Computed values

Ba2YMoO6 in Fm-3m / r2SCAN meta-GGA / bulk modulus B 149 GPa
Mn3AlB in Pm-3m / r2SCAN meta-GGA / bulk modulus B 98 GPa
CoV3W2Te12 in P3m1 / r2SCAN meta-GGA / bulk modulus B 28 GPa
CoNiPd4Si3 in Amm2 / r2SCAN meta-GGA / bulk modulus B 172 GPa
Th2SbON in P3m1 / r2SCAN+rVV10 / bulk modulus B 123 GPa
Nb12Mn3Ru in Pm-3m / r2SCAN meta-GGA / bulk modulus B 147 GPa
CuMoO4 in Cmcm / r2SCAN meta-GGA / bulk modulus B 75 GPa [measured: CuMoO4 (α, P-1): bulk modulus 67 GPa (second-order Birch-Murnaghan fit, B' fixed at 4, high-pressure powder XRD)]
Fe3CoAl4 in P4/mmm / r2SCAN meta-GGA / bulk modulus B 145 GPa
Cu3Os4O12 in Im-3 / r2SCAN+U / bulk modulus B 250 GPa
CuTiO3 in Cc / r2SCAN+U / bulk modulus B 162 GPa
Re5B7 in P6_3/mmc / r2SCAN meta-GGA / bulk modulus B 345 GPa
VPO5 in P-1 / r2SCAN meta-GGA / bulk modulus B 59 GPa
CoNi2 in P-3m1 / r2SCAN meta-GGA / bulk modulus B 220 GPa
Mg2OF2 in R-3m / r2SCAN+rVV10 / bulk modulus B 59 GPa
CoIn2Te4 in Cm / r2SCAN meta-GGA / bulk modulus B 27 GPa
Co3Cu2H3 in I4/mmm / r2SCAN meta-GGA / bulk modulus B 161 GPa
CuWO3F2 in P21/m / r2SCAN+U+rVV10 / bulk modulus B 92 GPa
Cs13Fe17O32 in I-4 / r2SCAN+U / bulk modulus B 66 GPa
ThScAu2InSn in P-4m2 / r2SCAN meta-GGA / bulk modulus B 96 GPa
MnFeF6 in P-3 / r2SCAN+U / bulk modulus B 36 GPa
FeCrN2 in I-42d / r2SCAN meta-GGA / bulk modulus B 193 GPa
Ti5VCrBi in Amm2 / r2SCAN meta-GGA / bulk modulus B 100 GPa
WFe3Pd4 in I4/mmm / r2SCAN meta-GGA / bulk modulus B 196 GPa
NiTh3N2 in Cmcm / r2SCAN meta-GGA / bulk modulus B 139 GPa
KBa4B3N6 in Im-3m / r2SCAN meta-GGA / bulk modulus B 67 GPa
CrSeBr in P-3m1 / r2SCAN+rVV10 / bulk modulus B 32 GPa
BiS2 in C2/m / r2SCAN+rVV10 / bulk modulus B 38 GPa [measured: bulk modulus 35.5 GPa (monoclinic high-pressure phase, powder XRD in diamond anvil cell)]
Y3Rh2Sb3 in I4/mmm / r2SCAN meta-GGA / bulk modulus B 79 GPa
Co7PtB in F-43m / r2SCAN meta-GGA / bulk modulus B 225 GPa
Al2WO6 in P42/mnm / r2SCAN meta-GGA / bulk modulus B 241 GPa
Mo3C2H in P-6m2 / r2SCAN meta-GGA / bulk modulus B 324 GPa
Mg3Ni2Mn3O8 in C222 / r2SCAN+U / bulk modulus B 174 GPa